Cd3SbI3 (#6) / DFT (r2SCAN) / D_calc: 4.78 g/cm3 / decomposition energy ΔE_d (compound minus competing phases): 6 meV per atom / cohesive energy: 1.87 eV atom⁻¹
CaZn2F6 (#41) / DFT (r2SCAN) / theoretical direct band gap: 5.21 eV
LiMg2Ni5B (I4mm) / DFT (r2SCAN) / D_calc: 5.79 g/cm3 / cohesive energy: 4.03 eV atom⁻¹ / total density of states (TDOS) at E_F: 0.21 per eV per atom
CaCoPt2Si2 (#65) / DFT (r2SCAN) / D_calc: 9.71 g/cm3 / decomposition energy ΔE_d (compound minus competing phases): 17 meV per atom / cohesive energy: 5.41 eV atom⁻¹ / total density of states (TDOS) at E_F: 0.35 per eV per atom
LuYTaVO8 (#3) / DFT (r2SCAN) / magnetic moment per atom: 0.00 μB/atom
CsAgF5 (#4) / DFT (r2SCAN) / largest site-resolved magnetic moment: 0.37 μ_B / magnetic polarization J: 0.00 T / energy of the lowest non-ferromagnetic order relative to the ferromagnetic state: -14 meV per magnetic atom
RbPbSb (#186) / r2SCAN+rVV10 / formation enthalpy: -0.41 eV atom⁻¹
V5S4 (I4/m) / DFT (r2SCAN) / volume: 14.0 Å³/atom; vs observed: volume = 14.47 Å³/atom (diffraction)
Mg2V4H13 (P2/m) / DFT (PBE) / formation enthalpy: -0.14 eV atom⁻¹
HB2O2 (#122) / DFT (PBE) / magnetic moment per atom: 0.00 μB/atom
TiB4O8 (#121) / hybrid DFT (HSE06) / theoretical band-gap energy: 5.54 eV
Ba2VMoO6 (#139) / r2SCAN+U / largest site-resolved magnetic moment: 1.43 μ_B / magnetic polarization J: 0.00 T / energy of the lowest non-ferromagnetic order relative to the ferromagnetic state: -19 meV per magnetic atom
calcium ferrite (CaFe2O4) (#4) / r2SCAN+U / D_calc: 3.68 g/cm3 / decomposition energy ΔE_d (compound minus competing phases): 54 meV per atom; vs observed: CaFe2O4 (Pnma): density = 4.68 g/cm³
SiAs2O4F2 (P1) / DFT (PBE) / magnetic moment per atom: 0.00 μB/atom
Mn(SO4)F (C2/c) / DFT (r2SCAN) / D_calc: 3.27 g/cm3 / decomposition energy ΔE_d (compound minus competing phases): -8 meV per atom / cohesive energy: 4.48 eV atom⁻¹
CsHo3Te5 (#62) / r2SCAN+rVV10 / G-modulus: 16 GPa / Young's modulus of elasticity: 40 GPa
silver niobate (AgNbO3) (#161) / hybrid DFT (HSE06) / theoretical band-gap energy: 3.49 eV; vs observed: AgNbO3 (phase not stated): band gap = 2.7 eV
NaMg2TlBi2 (#99) / r2SCAN+rVV10 / magnetic moment per atom: 0.00 μB/atom
LaCdIn (P63/mmc) / DFT (r2SCAN) / formation enthalpy: -0.57 eV atom⁻¹
CsKF2 (Fd-3m) / hybrid DFT (HSE06) / theoretical direct band gap: 7.50 eV / D_calc: 3.72 g/cm3
lithium orthoplumbate (Li4PbO4) (#63) / hybrid DFT (HSE06) / theoretical direct band gap: 3.00 eV
Ti2NiSi2 (#127) / DFT (r2SCAN) / volume: 13.7 Å³/atom
LiMnGeF7 (#5) / r2SCAN+rVV10 / largest site-resolved magnetic moment: 4.20 μ_B / magnetic polarization J: 0.00 T / energy of the lowest non-ferromagnetic order relative to the ferromagnetic state: -14.3 meV per magnetic atom
Sr2FeVO6 (#65) / r2SCAN+U / volume: 11.7 Å³/atom
baddeleyite-type TiO2 (P21/c) / DFT (LDA) / volume: 9.3 Å³/atom; vs observed: volume = 8.68 Å³/atom (diffraction)
BaIn2Te4 (#97) / DFT (r2SCAN) / magnetic moment per atom: 0.00 μB/atom
LiCrVF6 (#163) / hybrid DFT (HSE06) / formation enthalpy: -3.12 eV atom⁻¹
Li2AgAsSe4 (I-42m) / DFT (PBEsol) / D_calc: 4.54 g/cm3
KTbTe2 (#166) / r2SCAN+rVV10 / volume: 35.1 Å³/atom
Na2PrMn2As3 (#139) / DFT (r2SCAN) / spin polarisation of the current along its most favourable direction: 0.0 % / largest altermagnetic band splitting: 0.00 eV / mean altermagnetic band splitting: 0.000 eV
LaSbTeO6 (#182) / hybrid DFT (HSE06) / theoretical band-gap energy: 3.45 eV
Na3PtAu2 (Cmcm) / DFT (r2SCAN) / volume: 20.4 Å³/atom